[EAM (force field)] MoPd8 (space group I4/mmm, tetragonal): modulus of rigidity (Hill average) = 39.52 GPa, polycrystalline Young's modulus (Hill) = 110.1 GPa, C11 = 247.3 GPa, C12 = 113.9 GPa, C13 = 155.8 GPa, C33 = 195.7 GPa
[PBEsol+DMFT] Mo2AlC (space group P63/mmc, hexagonal), on the lattice of Ta2AlC: largest long-lived d-shell local moment in the paramagnetic state = 0.133 μ_B, instantaneous d-shell moment (maximum over sites) = 1.758 μ_B, m*/m_band = 1.115
[HSE06] Zr2VC3 (space group Immm, orthorhombic): calculated bandgap energy = 0.0 eV
[SevenNet-0 (machine-learned potential)] Nb8V (space group I4/mmm): lowest zone-centre optic mode frequency (negative when imaginary) = 70.43 cm-1
[PBEsol] CaSnO3 (space group Cmcm), +2% uniaxial strain along [100]: lowest zone-centre optic mode frequency (negative when imaginary) = 82.95 cm-1, one-third of the trace of the high-frequency dielectric tensor = 4.402, direction-averaged n(0) = 2.098
[PBEsol] Sc3Ir2Ga (space group P4/mmm, tetragonal): volume per atom = 17 Å³ per atom
[HSE06+D3(BJ)] ZrO2 (space group R-3m): volume per atom = 12 Å³ per atom [experiment: ZrO2 (P21/c): volume = 11.88 Å³/atom (diffraction)]
[HSE06] PbIrF6 (space group R-3, rhombohedral): magnetization M = 0.1 μB per atom
[rSCAN] CsHSe (space group P21/m, monoclinic): calculated direct band gap = 3.097 eV
[LDA] Ga4Ge2TeSe (space group I-4): highest phonon frequency at q = 0 for the cell used in the calculation = 294.2 cm-1
[r²SCAN] Pt2Ge2TeS (space group P21), at 5 GPa: longest Te–X distance (X = first-shell neighbor) = 2.607 angstrom, volumetric change = -3.462 %
[PET-OMAD-S (machine-learned potential)] AlInN2 (space group P-4m2, tetragonal): θ_D from the mean sound velocity = 504.7 K
[PBEsol] PbSiAs2 (space group I-42d, tetragonal): density of electronic states g(E) within roughly 0.2 eV on either side of the Fermi level = 0.044 states/eV per atom
[rVV10] O (space group P3221, trigonal) (remark: doubtful: it relaxed to a cell whose proportions differ from the given one's by over 8%; without LO-TO splitting): highest-frequency Γ mode without LO–TO splitting = 949 cm-1
[r²SCAN] NiCrF6 (space group R-3, rhombohedral) (remark: not the ground state): lowest zone-centre optic mode frequency (negative when imaginary) = -115.5 cm-1
[GFN1-xTB (tight binding)] GeC (space group R-3m, rhombohedral), -0.5% biaxial strain in the (0001) plane: volume per atom = 13 Å³ per atom
[PBEsol] CeZn2GaAl (space group Imm2, orthorhombic) (remark: without LO-TO splitting): highest-frequency Γ mode without LO–TO splitting = 285 cm-1
[r²SCAN] Ag2GaBS4 (space group I-4, tetragonal): directionally averaged hole effective mass (harmonic mean) = 0.843 mₑ, modulus of rigidity (Hill average) = 20.54 GPa, polycrystalline Young's modulus (Hill) = 56.83 GPa, C11 = 110.5 GPa, C12 = 70.05 GPa
[AM05] Ni5Al (space group Cmmm, orthorhombic): density of electronic states g(E) within roughly 0.2 eV on either side of the Fermi level = 1.193 states/eV per atom, spin polarisation of the electronic states near the Fermi level = -41.85 %, largest local spin magnetic moment μ_spin = 0.273 μ_B
[r²SCAN] LaIrSiP (space group P4/nmm, tetragonal): formation energy per atom = -1.3 eV/atom
[r2SCAN+D3(BJ)] ZnCdAlGa3O8 (space group P-1) (remark: doubtful): directionally averaged hole effective mass (harmonic mean) = 1.938 mₑ
[PBEsol] WAlB (space group Cmcm): volume per atom = 11 Å³ per atom
[HISS] Bi2O2Se (space group I4/mmm, tetragonal), +2% biaxial strain in the (100) plane: calculated direct band gap = 2.292 eV, energy difference ΔE with respect to the unstrained lattice = 7.103 meV atom⁻¹, average in-plane stress (tensile positive) = 3.067 GPa
[LDA] Cd4LaY (space group F-43m, cubic), on the lattice of Mg4LaY: density of electronic states g(E) within roughly 0.2 eV on either side of the Fermi level = 0.950 states/eV per atom
[evGW0@PBEsol] CdZnSnO4 (space group Imma, orthorhombic): calculated bandgap energy = 1.8 eV
[rSCAN] TaRu4CN4 (space group P3m1, trigonal): density of electronic states g(E) within roughly 0.2 eV on either side of the Fermi level = 0.783 states/eV per atom
[HSE06] YVCu2Te4 (space group P2/m) (remark: doubtful): calculated bandgap energy = 0.4 eV
[PET-MAD-S 1.6+D3(BJ) (machine-learned potential)] rutile MgF2 (space group P42/mnm, tetragonal), started as rutile: κ_l,avg (300 K) = 22.74 W m-1 K-1, basal-plane (⊥ c) lattice thermal conductivity at T = 300 K = 18.78 W m-1 K-1, lattice thermal conductivity parallel to c (300 K) = 30.68 W m-1 K-1, direction-averaged lattice contribution to the thermal conductivity at 300 K with every element isotopically pure = 23.11 W m-1 K-1 [experiment: thermal conductivity = 14.6 W/(m K) (polycrystal, Irtran 1), thermal conductivity = 21 W/(m K) (single crystal, in the basal plane), thermal conductivity = 30 W/(m K) (single crystal, along c)]
[PBEsol] Mg2Si2PSbAs2 (space group C2, monoclinic), +1.5% biaxial strain in the (001) plane: energy difference ΔE with respect to the unstrained lattice = 3.355 meV atom⁻¹, average in-plane stress (tensile positive) = 1.476 GPa
[r2SCAN+SOC] Ti2VSn (space group Ama2, orthorhombic): volume per atom = 17 Å³ per atom
[PET-OMAD-S (machine-learned potential)] TaTiSi2As2 (space group P4mm, tetragonal): volume per atom = 16 Å³ per atom
[HSE03] Ge3Bi2SeTe5 (space group R3m, rhombohedral): density of electronic states g(E) within roughly 0.4 eV on either side of the Fermi level = 0.212 states/eV per atom